Q: What does r2SCAN give for the (011) face of KSc2NbS4 (No. 13) (remark: perhaps lowered by a distortion)?
A: The surface energy is 0.6 J/m².

Q: What does HSE06 give for BaSrTiO4 (No. 129)?
A: The theoretical band gap is 3.5 eV.

Q: What does r2SCAN give for Mg3Pd (No. 194)?
A: The shear modulus is 21 GPa and the Young's modulus is 56 GPa.

Task: estimate the r2SCAN+U ΔSCF, scaled to measurement result for LiBaMgGaSiN4 (P42).
Answer: estimated energy of Ce³⁺'s lowest 4f-5d absorption 2.35 eV

Task: estimate the r2SCAN result for PbMg2Zn7SnTeO16 (No. 20).
Answer: net moment 0.0 μB per atom

Task: estimate the r2SCAN result for LaBe3H9 (No. 20).
Answer: net moment 0.0 μB per atom

Task: estimate the r2SCAN result for NbGeSb (Pnma).
Answer: net moment 0.0 μB per atom

Task: estimate the r2SCAN+rVV10 result for Pt3Rh4Se11S2 (No. 143) (remark: the magnetic order is undecided).
Answer: largest atomic moment 0.30 μB, magnetisation 0.00 T, size of the spin polarisation at Fermi level 0.00 % and lead of parallel spins over the best other order -3 meV per magnetic atom

Q: What does HSE06 give for Ba2NiTiO6 (No. 160)?
A: The theoretical band gap is 2.7 eV.

Q: What does a calculation of Ce³⁺'s light (PBEsol ΔSCF and a learned potential's force constants) give for BaGdO2F (No. 74)?
A: The width of each of Ce³⁺'s two emission bands at 300 K is 501 meV.

Task: estimate the r2SCAN+rVV10 result for Al3AsS3 (No. 20).
Answer: energy of formation -1.0 eV per atom

Task: estimate the r2SCAN+rVV10 result for a neutral Se vacancy in AlGe2Se (P-3m1).
Answer: change of the net moment by a vacancy 0.00 μB

Task: estimate the r2SCAN result for GdScO3 (No. 62).
Answer: volume 12 Å³ per atom
In experiments on it, the volume is 12.47 Å³/atom (diffraction).

Q: What does r2SCAN give for Ni6As7 (P-6m2)?
A: The net moment is 0.0 μB per atom.

Q: What does r2SCAN give for a neutral Ga-site vacancy (V_Ga) in Lu2AgGa (No. 225)?
A: The change of the net moment by a vacancy is 0.00 μB.

Q: What does r2SCAN give for MgSn(BO3)2 (No. 148)?
A: The elongation of the equilibrium shape is 1, the flatness of the equilibrium shape is 1.15, the share of the equilibrium shape on its main form of face is 48 %, the mean surface energy of the equilibrium shape is 1.09 J/m², the formation energy of a 5 nm particle is -2.429 eV per atom and the sphericity of the equilibrium shape is 0.90.

Q: What does r2SCAN give for Cs2AgVS4 (No. 70)?
A: The bulk modulus is 17 GPa.

Q: What does HSE06 give for BeAl2O4 (No. 227)?
A: The theoretical band gap is 8.6 eV.
As measured, BeAl2O4 (Pnma) has a band gap of 9.0 eV (single crystal, 300 K, estimate from VUV reflection and luminescence excitation spectra).

Task: estimate the r2SCAN+rVV10 result for Sc18GeTe28 (R3).
Answer: energy of formation -1.3 eV per atom

Task: estimate the r2SCAN+U+rVV10 result for the (110) surface of CuAl2O4 (I41/amd) (remark: may be polar).
Answer: surface energy 1.9 J/m²

Q: What does r2SCAN+rVV10 give for Nd7B8C8Te2SeS2 (P1) (remark: 4f levels left out)?
A: The theoretical band gap is 0.0 eV.

Task: estimate the r2SCAN result for Nb4CuGe3 (I4/mcm).
Answer: shear modulus 89 GPa and Young's modulus 230 GPa

Q: What does r2SCAN+rVV10 give for BaTm2Se4 (No. 62)?
A: The bulk modulus is 60 GPa.

Q: What does HSE06 give for Ta15NbW16O87Te (No. 8)?
A: The theoretical band gap is 2.4 eV.